Simulation summary

1. ordered Zr₀.₅Hf₀.₅O₂ (P4̄m2, tetragonal), uniaxially strained by +2.4% along [110]: PBE lattice constant a 3.638 Å, lattice constant c 5.241 Å, density 7.991 g/cm³, mean distance to the nearest neighbour 2.079 Å, shortest distance from Zr to its first shell of neighbours 2.084 Å, longest distance from Zr to its first shell of neighbours 2.084 Å
2. MgCu2-type SrAl₂ (Fd3̄m, cubic): r²SCAN formation energy -0.29 eV per atom
3. zinc-blende ZnSe (F4̄3m, cubic), (001) in-plane biaxial strain of -0.5%: GW (G0W0@PBEsol) calculated band gap 2.07 eV [lab value: unstrained ZnSe (F-43m): band gap = 2.7 eV (bulk)]
4. IrCuAl2 (P63mc), -1.2% uniaxial strain along [1-100]: SevenNet-0 (machine-learned potential) energy relative to the unstrained cell 0.604 meV/atom, uniaxial stress, positive in tension -1.145 GPa
5. TaMoS4 (P-6m2), +2.25% shear strain between [1-100] and [11-20]: LDA density of states within about 0.2 eV of the Fermi level 0.392 states/eV per atom, energy relative to the unstrained cell 2.211 meV/atom, shear stress 1.794 GPa
6. BaTaAu₄Al₄ (P4mm, tetragonal): PBE density of states within about 0.2 eV of the Fermi level 0.522 states/eV per atom
7. Hg6Se3TeS2 (P2): PET-OMat-S (machine-learned potential) (remark: without LO-TO splitting) highest zone-center phonon frequency 329 cm⁻¹
8. NbMo₅N₆ (C2/m, monoclinic): r²SCAN lattice constant a 12.44 Å, lattice constant b 2.865 Å, lattice constant c 7.562 Å, density 8.961 g/cm³, mean distance to the nearest neighbour 2.166 Å, β of the conventional cell 115.5 °
9. LiPdIn2 (Fm-3m): PBEsol volume 17.3 Å³ per atom
10. bcc Li: PBE density 0.569 g/cm³, mean distance to the nearest neighbour 2.975 Å, lattice constant a 3.435 Å, mean distance from the Li site to its 8 nearest neighbours 2.975 Å [lab value: density = 0.534 g/cm³ (specific gravity), a = 3.509 Å (cI2, 298 K)]
11. PaN (Fm3̄m, cubic): PBEsol formation energy -1.75 eV per atom
12. Cu₃TaAs₂I₂ (Cmm2, orthorhombic), (010) in-plane biaxial strain of -0.75%: PW91 volume 25.5 Å³ per atom
13. VMo₃S₆Se₂ (Pm, monoclinic): r2SCAN+D3(BJ) mean distance from the V site to its 6 nearest neighbours 2.384 Å
14. LaAgOS (P3m1, trigonal), (0001) in-plane biaxial strain of -1.6%: PET-OMat-S (machine-learned potential) volume 21.7 Å³ per atom [lab value: unstrained LaAgOS (P4/nmm): volume = 18.74 Å³/atom (diffraction)]
15. ScNbSn₄ (I422, tetragonal), (110) biaxial strain, ε∥ = +1.5%, ε⊥ = 0: optB88-vdW density of states within about 0.2 eV of the Fermi level 0.733 states/eV per atom
16. VCrIrB₂ (Cmcm, orthorhombic): PBE largest spin moment on one atom 1.460 μB
17. chalcopyrite CuInSe₂ (I4̄2d, tetragonal), uniaxially strained by -3% along [001]: revPBE+D3 lowest optical phonon at the zone centre (negative if imaginary) 43.78 cm⁻¹
18. Zn₂PBr, two-dimensional (2D) nanosheet: PBE0@PBE (remark: doubtful) ionization potential 4.95 eV
19. AlBN2 (P-6m2): optB88-vdW volume 11.4 Å³ per atom
20. PdAu2In3 (Cmmm), -1% biaxial strain in the (100) plane: PBEsol mean in-plane stress, positive in tension -1.188 GPa
21. TaSiGe₂ (P3m1, trigonal): PET-OMAD-S (machine-learned potential) volume 22.1 Å³ per atom
22. PbSi₂C₃ (P3m1, trigonal), pressurized to 6 GPa: GW (G0W0@PBE) calculated band gap 0.97 eV
23. NaAgCl2 (R-3m): PBEsol calculated band gap 2.36 eV
24. B1 ZnO, (111) in-plane biaxial strain of +1%: PBE lattice constant a 4.356 Å, density 6.543 g/cm³, mean distance to the nearest neighbour 2.178 Å, shortest distance from O to its first shell of neighbours 2.178 Å, longest distance from O to its first shell of neighbours 2.178 Å, strain normal to the (111) plane -0.807 % [lab value: ZnO (rock-salt (NaCl), Fm-3m): a = 4.28 Å (metastable, retained after pressure release, energy-dispersive X-ray diffraction); unstrained ZnO (rock salt, Fm-3m): density = 6.91 g/cm³]